compound & space group & case & functional & result & observed \\
\hline
Ti$_2$ZrPb$_3$O$_9$ & Cmmm & - & GGA-PBEsol & mean atomic volume 13 Å3/atom & - \\
SnTaS$_2$Se$_2$ & P3m1 & -0.8% biaxial strain in the (0001) plane & PBE+D3(BJ) & unit-cell edge length a 3.548 Å; c-axis lattice parameter 11.91 Å; calculated density 6.670 g/cc; mean nearest-neighbour (NN) spacing 2.563 Å; shortest Sn–X distance (X in the first shell) 2.553 Å; distance from Sn to its farthest first-shell neighbor 2.655 Å & - \\
ordered Mg$_{0.5}$Zn$_{0.5}$Se & P3m1 & - & PBE+D3(BJ) & theoretical VBM–CBM gap 1.8 eV & - \\
shandite-type Sn$_2$Ni$_3$S$_2$ & R$\bar{3}$m & at 10 GPa & GGA-PBEsol & mean atomic volume 14 Å3/atom & Sn2Ni3S2 (R-3m) at ambient pressure: volume = 16.19 Å³/atom (diffraction) \\